DFT results

1. HfTaNb2N4 (Pmm2): PET-OMat-S (machine-learned potential) mean atomic volume 11 Å3/atom
2. tetragonal Sr$_{2}$TiMnO$_{6}$ (strontium titanium manganese oxide) (P4/mmm, tetragonal): RPBE (remark: not the ground state) mean atomic volume 12 Å3/atom
3. trigonal Se: PET-MAD-S 1.6+D3(BJ) (machine-learned potential) (remark: doubtful: it relaxed to a cell whose proportions differ from the given one's by over 8%) mean atomic volume 28 Å3/atom [observed: volume 27.10 Å³/atom (diffraction)]
4. SnS$_{2}$ (tin sulfide), two-dimensional (2D) nanosheet: HSEsol calculated E$_{g}$ 2.6 eV
5. rhombohedral Zn$_{2}$InAl$_{3}$O$_{8}$ (zinc indium aluminum oxide) (R-3m, rhombohedral): MACE-MPA-0 (machine-learned potential) mean atomic volume 11 Å3/atom
6. orthorhombic VMnAl$_{2}$B$_{2}$ (vanadium manganese aluminum boride) (Amm2, orthorhombic), biaxially strained by +2% in the (001) plane: PBEsol electronic density of states near the Fermi level (within about 0.2 eV) 0.411 states/eV per atom, near-E$_{F}$ spin polarization 20.34 %, highest spin magnetic moment among all atomic sites 1.070 Bohr magnetons, ΔE vs. the undeformed cell 7.744 meV/atom, average of the two in-plane principal stresses (tension taken as positive) 5.904 GPa
7. Al2B2N3Sb (P3m1), at 15 GPa: PBEsol electronic density of states near the Fermi level (within about 0.2 eV) 0.153 states/eV per atom
8. tetragonal Mn-Cu-Zn compound Mn$_{6}$Cu$_{5}$Zn$_{2}$ (I-42m, tetragonal): PBE mean atomic volume 13 Å3/atom
9. wurtzite CdS, biaxially strained by +2.4% in the (0001) plane: PBEsol calculated minimum direct band gap 1.014 eV [observed: unstrained CdS (wurtzite, P63mc): band gap 2.53 eV (300 K)]
10. orthorhombic Ti$_{2}$N$_{2}$O (Cmc2$_{1}$, orthorhombic), biaxially strained by -1.5% in the (010) plane: GLLB-SC (remark: doubtful) harmonic average of the effective mass of holes over crystal directions 2.316 mₑ
11. Ga6N5P (Cm), +3% biaxial strain in the (001) plane: GFN1-xTB (tight binding) mean atomic volume 15 Å3/atom
12. rhombohedral AgScPBr (R3m, rhombohedral): HSE06 calculated E$_{g}$ 2.3 eV
13. tetragonal PbSiO$_{4}$ (I-4m2, tetragonal), in the unit cell of GeSiO$_{4}$: PBEsol (remark: without LO-TO splitting) highest optical phonon frequency at Γ 1087 cm^-1
14. GaInO3 (P63/mmc), on the lattice of ScInO3: GW (G0W0 from PBEsol) calculated E$_{g}$ 1.5 eV [observed: unstrained GaInO3 (β-Ga2O3 type, C2/m): band gap 3.3 eV (approximate)]
15. hexagonal ZrN (zirconium nitride) (P6$_{3}$/mmc, hexagonal), uniaxial [1-100] strain of -3%: PBE mean atomic volume 12 Å3/atom [observed: unstrained ZrN (Fm-3m): volume 11.99 Å³/atom (diffraction)]
16. hcp La (P63/mmc), started as hcp: rSCAN mean atomic volume 38 Å3/atom [observed: La (Fm-3m): volume 37.30 Å³/atom (diffraction)]
17. hexagonal Ca-Pt compound CaPt$_{5}$ (P6/mmm, hexagonal): PBEsol electronic density of states near the Fermi level (within about 0.2 eV) 0.577 states/eV per atom, melting temperature 1905 K
18. tetragonal ordered Sn$_{0.1}$Si$_{0.4}$Ge$_{0.5}$ (I-4m2, tetragonal): r2SCAN harmonic average of the effective mass of holes over crystal directions 0.137 mₑ
19. tetragonal HfZrGe$_{2}$O$_{8}$ (I-4, tetragonal), biaxially strained by -0.8% in the (001) plane: revTPSS calculated minimum direct band gap 4.249 eV
20. tetragonal CaSnCdO$_{3}$ (calcium tin cadmium oxide) (P4mm, tetragonal): HSE06 calculated E$_{g}$ 1.1 eV
21. In4Ga2As3Sb3 (Amm2): PBEsol lattice constant a 16.37 Å, b 5.580 Å, unit-cell parameter c 6.289 Å, ρ 6.872 g/cm^3, avg. NN distance r$_{NN}$ 2.740 Å, minimum distance from Sb to its nearest neighbors 2.722 Å
22. monoclinic TaWMoAsP$_{2}$ (Cm, monoclinic): MACE-MPA-0 (machine-learned potential) E$_{f}$ -0.5 eV atom⁻¹
23. orthorhombic In$_{2}$GaAsSb$_{2}$ (Imm2, orthorhombic), biaxially strained by +2.4% in the (010) plane: r2SCAN d$_{max}$ from In to its first coordination shell 2.851 Å, ε$_{⊥}$ (normal to the (010) plane) -1.363 %
24. Pb2SeTe (P4/mmm), -0.75% uniaxial strain along [110]: PET-OMAD-S (machine-learned potential) minimum optical phonon frequency ω$_{min}$ at the Γ point (imaginary modes negative) -34.85 cm^-1
25. cubic GeFe$_{2}$O$_{4}$ (Fd-3m, cubic), at a pressure of 6 GPa: PBEsol net spin moment 1.1 μ_B/atom
26. rhombohedral Pb$_{2}$CGe (R3m, rhombohedral): optB86b-vdW mean atomic volume 26 Å3/atom
27. monoclinic GaAlO$_{3}$ (gallium aluminum oxide) (P2$_{1}$, monoclinic): PBE effective mass of electrons 0.41 mₑ
28. trigonal Hf-Zr-Ti-W compound HfZrTi$_{2}$W$_{8}$ (P3m1, trigonal), biaxially strained by +1.2% in the (0001) plane: PBE ε$_{⊥}$ (normal to the (0001) plane) -1.049 %
29. MgP$_{2}$SnS$_{6}$, two-dimensional (2D) nanosheet, ε$_{biax}$ = +1.6% in plane: GLLB-SC effective mass of electrons 0.68 mₑ
30. triclinic LaMnFeIr$_{2}$As$_{12}$ (P-1, triclinic): SevenNet-0 (machine-learned potential) mean atomic volume 18 Å3/atom
31. hexagonal Sc$_{2}$AlP$_{3}$ (scandium aluminum phosphide) (P-6m2, hexagonal), in the unit cell of Sc$_{2}$AlAs$_{3}$: PBE electronic density of states near the Fermi level (within about 0.2 eV) 0.184 states/eV per atom
32. orthorhombic ordered W$_{0.25}$Mo$_{0.75}$S$_{2}$ (Imm2, orthorhombic), biaxially strained by -1% in the (010) plane: GFN1-xTB (tight binding) (remark: doubtful: it relaxed to a cell whose proportions differ from the given one's by over 8%) harmonic average of the effective mass of holes over crystal directions 1.015 mₑ, ΔE vs. the undeformed cell 2.223 meV/atom, average of the two in-plane principal stresses (tension taken as positive) -2.071 GPa